Calculated properties

Q: What does PBE0@PBE give for antifluorite Mg2Si?
A: The computed minimum direct band gap is 3.154 eV.
As measured, Mg2Si (Fm-3m) has a smallest direct gap of 2.17 eV.

Task: estimate the GLLB-SC result for a sheet of W2MoS3Se3 (+2.4% uniaxial strain in its plane, at right angles to a shortest lattice vector, other dimensions held).
Answer: computed minimum direct band gap 2.171 eV

Q: What does HSE06@PBE give for Sr2Ca2Bi2O (Imm2, no. 44)?
A: The computed minimum direct band gap is 1.694 eV.

Q: What does PBEsol give for monoclinic WO3 (P21/c, no. 14)?
A: The computed minimum direct band gap is 1.344 eV.
When it is measured, the smallest direct gap is 3.5 eV (direct optical gap, photoelectrochemical).

Task: estimate the LDA result for ScSbSe2Te (R3m) (+0.75% uniaxial strain along [1-100]).
Answer: computed minimum direct band gap 0.609 eV

Q: What does LDA give for FeSi-type RuSi (P213) (-0.75% biaxial strain in the (001) plane)?
A: The computed minimum direct band gap is 0.303 eV.
In experiments on unstrained RuSi (P213), the band gap is 0.31 eV (activated resistivity).

Q: What does HSE06@PBE give for GaAl5P6 (Cm, no. 8)?
A: The computed minimum direct band gap is 2.694 eV.

Q: What does PW91 give for Mg2HfTiO6 (P4/mmm)?
A: The computed minimum direct band gap is 1.196 eV.

Q: What does GW (G0W0 from PBE) give for α-Li3N?
A: The computed minimum direct band gap is 2.016 eV.

Q: What does PBE0@PBE give for α-Cs3Sb2Cl9 (P321, no. 150) (under biaxial strain of -2.25% in the (11-20) plane)?
A: The computed minimum direct band gap is 3.823 eV.
Experiment gives unstrained Cs3Sb2Cl9 (orthorhombic beta phase, Pnma) an optical gap of 2.86 eV (UV-vis absorption).

Task: estimate the GW (G0W0 from LDA) result for S (P3121).
Answer: computed minimum direct band gap 3.233 eV

Q: What does HSE06@PBE give for LiYPCl (R3m, no. 160) (under biaxial strain of +0.75% in the (0001) plane)?
A: The computed minimum direct band gap is 3.221 eV.

Task: estimate the PBEsol0 result for MoAsBr (R3m) (at 2 GPa).
Answer: computed minimum direct band gap 2.069 eV

Task: estimate the HSE06@PBE result for HfSiO4 (I-4m2, no. 119).
Answer: computed minimum direct band gap 5.785 eV

Q: What does HSEsol give for ordered Sc0.75Al0.25N (Cmmm, no. 65) (under biaxial strain of -0.8% in the (001) plane)?
A: The computed minimum direct band gap is 1.148 eV.

Task: estimate the WC result for ordered Mg0.75Zn0.25O (P4/mmm, no. 123).
Answer: computed minimum direct band gap 3.530 eV

Task: estimate the HSE06 result for a sheet of GaSbSeTe2.
Answer: computed minimum direct band gap 1.402 eV

Q: What does GW (G0W0 from PBE) give for wurtzite GaAs (P63mc, no. 186) (+2.4% strain applied along the [0001] axis)?
A: The computed minimum direct band gap is 0.696 eV.
When unstrained GaAs (F-43m) is measured, the band gap is 1.43 eV (bulk).

Task: estimate the GW (G0W0 from PBE) result for MgCdZnO3 (P3m1, no. 156) (under biaxial strain of +2% in the (11-20) plane).
Answer: computed minimum direct band gap 2.093 eV

Task: estimate the GW (G0W0 from PBE) result for AlBN2 (R3m, no. 160) (pressure: 10 GPa).
Answer: computed minimum direct band gap 5.511 eV

Q: What does r2SCAN give for InGaS3 (C2/m, no. 12) (under biaxial strain of +0.5% in the (001) plane)?
A: The computed minimum direct band gap is 1.282 eV.
In the lab, unstrained InGaS3 (P61) shows a band gap of 2.73 eV (imaging spectroscopic ellipsometry).

Q: What does LDA give for ordered Ge0.7Si0.3 (R3m, no. 160) (pressure: 0.5 GPa)?
A: The computed minimum direct band gap is 0.759 eV.

Q: What does GW (G0W0 from PBE) give for ordered Ga0.5Al0.5N (P3m1, no. 156)?
A: The computed minimum direct band gap is 3.892 eV.

Task: estimate the PBEsol result for Sc2AsN (Cm, no. 8).
Answer: computed minimum direct band gap 1.081 eV